When a Br dopant on a S site (site 6 of 10) in S10Sn2Ti2Zr (space group P3m1) (substituted fraction x = 1/30) is calculated with HSE06+D3(BJ) (remark: doubtful), the calculated maximum gap around the Fermi energy is 0.966 eV, the total spin magnetic moment of the cell is 0.500 Bohr magnetons and the maximum atom-resolved spin moment is 0.055 Bohr magnetons. We ran HSE06 on a La dopant on an Y site in orthorhombic perovskite GaO3Y (substituted fraction x = 1/8) and found that its calculated maximum gap around the Fermi energy is 5.714 eV and its calculated energy gap between occupied and unoccupied states is 5.714 eV. When P substituting for Te in Cu3VSe2Te2 (space group Cmm2) (1 in 8) is calculated with HSE06, the calculated maximum gap around the Fermi energy is 1.129 eV and the calculated energy gap between occupied and unoccupied states is 0.000 eV. When neutral O at an interstitial site in Al7As2P5 (space group R3m) (periodic cell with 56 atoms) is calculated with DD-r2SCANH, the calculated maximum gap around the Fermi energy is 2.132 eV and the calculated energy gap between occupied and unoccupied states is 2.132 eV. When a Na dopant on an Al site in chalcopyrite AgAlS2 (substituted fraction x = 1/8) is calculated with r²SCAN, the calculated maximum gap around the Fermi energy is 2.273 eV and the calculated energy gap between occupied and unoccupied states is 0.000 eV. Experimentally, undoped AgAlS2 (I-42d) has a band gap of 3.13 eV (single crystal, room-temperature gap). We ran r²SCAN on a neutral vacancy on the F sublattice (site 2 of 6) in AsF6HK2 (space group P1) (periodic cell with 30 atoms) (remark: doubtful) and found that its calculated maximum gap around the Fermi energy is 1.976 eV. When BrEuI (space group Pnma) is calculated with r2SCAN+SOC, the calculated maximum gap around the Fermi energy is 0.605 eV and the calculated energy gap between occupied and unoccupied states is 0.605 eV. We ran r2SCAN+rVV10 on a Mn dopant on a Fe site in FePtSb2Zr2 (space group I-42d) (substituted fraction x = 1/4) (remark: doubtful) and found that its calculated maximum gap around the Fermi energy is 0.211 eV and its calculated energy gap between occupied and unoccupied states is 0.000 eV. We ran r²SCAN on a Ba dopant on a Cs site (10-fold site) in CsHP (space group P1) (substituted fraction x = 1/12) and found that its calculated maximum gap around the Fermi energy is 2.028 eV and its calculated energy gap between occupied and unoccupied states is 0.000 eV. When a neutral O vacancy (6-fold site) in Na6S2O9 (space group I4/mmm) (34-atom cell) is calculated with DSH (remark: doubtful), the calculated maximum gap around the Fermi energy is 4.162 eV. We ran r2SCANh on a Se dopant on an O site (next to 5 Li and 1 U) in Li4O5U (space group I4/m) (substituted fraction x = 1/20) and found that its calculated maximum gap around the Fermi energy is 2.544 eV and its calculated energy gap between occupied and unoccupied states is 2.544 eV. When MgCd4SeTe4 (space group Cm) is calculated with HSE06, the calculated maximum gap around the Fermi energy is 1.711 eV and the calculated energy gap between occupied and unoccupied states is 1.711 eV. We ran BEEF-vdW on As2BaO8Zr (space group C2/m) and found that its calculated maximum gap around the Fermi energy is 4.047 eV and its calculated energy gap between occupied and unoccupied states is 4.047 eV. When the neutral Hg self-interstitial in Cu2HgSe4Si (space group I-42m) (periodic cell with 32 atoms) is calculated with HSE06, the calculated maximum gap around the Fermi energy is 0.318 eV and the calculated energy gap between occupied and unoccupied states is 0.000 eV. We ran r²SCAN on a Pd dopant on a Ta site in wolframite-type GaO4Ta (space group P2/c) (substituted fraction x = 1/4) and found that its calculated maximum gap around the Fermi energy is 1.614 eV and its calculated energy gap between occupied and unoccupied states is 0.072 eV. Measurements on undoped GaO4Ta (P2/c) find a band gap of 4.61 eV (powder, diffuse reflectance). When an As dopant on a S site (site 2 of 2) in InS6Sc3 (space group R3) (substituted fraction x = 1/24) is calculated with LDA (remark: doubtful), the calculated maximum gap around the Fermi energy is 0.578 eV. When a N dopant on an O site in Ba3OSi (space group Pnma) (substituted fraction x = 1/8) is calculated with HSE06, the calculated maximum gap around the Fermi energy is 0.625 eV and the calculated energy gap between occupied and unoccupied states is 0.000 eV. As measured, undoped Ba3OSi (orthorhombic inverse perovskite, Pnma) has a band gap of 0.62 eV (ceramic, 300 K, diffuse reflectance). When a Zr dopant on a Ga site in GaS (space group R-3m) (substituted fraction x = 1/14) is calculated with vdW-DF2, the calculated maximum gap around the Fermi energy is 0.743 eV and the calculated energy gap between occupied and unoccupied states is 0.000 eV. When GaS (3-layer polytype, R-3m) is measured, the band gap is 2.55 eV (film, room-temperature photoluminescence). We ran HSE06 on a neutral vacancy on the Se sublattice (7-fold site) in CoNa6Se4 (space group P6_3mc) (periodic cell with 44 atoms) (remark: doubtful: the moment doesn't fit the electron count, so bands are partly filled on this k-mesh) and found that its calculated maximum gap around the Fermi energy is 0.814 eV, its calculated energy gap between occupied and unoccupied states is 0.000 eV, its total spin magnetic moment of the cell is 10.5 Bohr magnetons and its maximum atom-resolved spin moment is 2.531 Bohr magnetons. We ran HISS on Ga substituting for In in chalcopyrite CuInS2 (space group I-42d) (10% Ga) and found that its calculated maximum gap around the Fermi energy is 2.006 eV and its calculated energy gap between occupied and unoccupied states is 2.006 eV. In the lab, undoped CuInS2 (chalcopyrite, I-42d) shows a band gap of 1.5 eV (298 K). We ran PBEsol on a neutral vacancy on the I sublattice in Ca4ClIN2 (space group R-3m) (periodic cell with 32 atoms) (remark: doubtful: the moment doesn't fit the electron count, so bands are partly filled on this k-mesh) and found that its calculated maximum gap around the Fermi energy is 1.163 eV and its calculated energy gap between occupied and unoccupied states is 0.000 eV. When AgScSe2 (space group R3m) is calculated with HSE06, the calculated maximum gap around the Fermi energy is 1.734 eV and the calculated energy gap between occupied and unoccupied states is 1.734 eV. When In substituting for Zn in Mg2ZnS3 (space group Cc) (1 in 6) is calculated with B3LYP, the calculated maximum gap around the Fermi energy is 2.564 eV, the calculated energy gap between occupied and unoccupied states is 0.955 eV, the total spin magnetic moment of the cell is 1 Bohr magnetons and the maximum atom-resolved spin moment is 0.243 Bohr magnetons. We ran HSE06 on the neutral N self-interstitial in AlGa3N3P (space group Pm) (periodic cell with 32 atoms) (remark: doubtful) and found that its calculated maximum gap around the Fermi energy is 0.452 eV.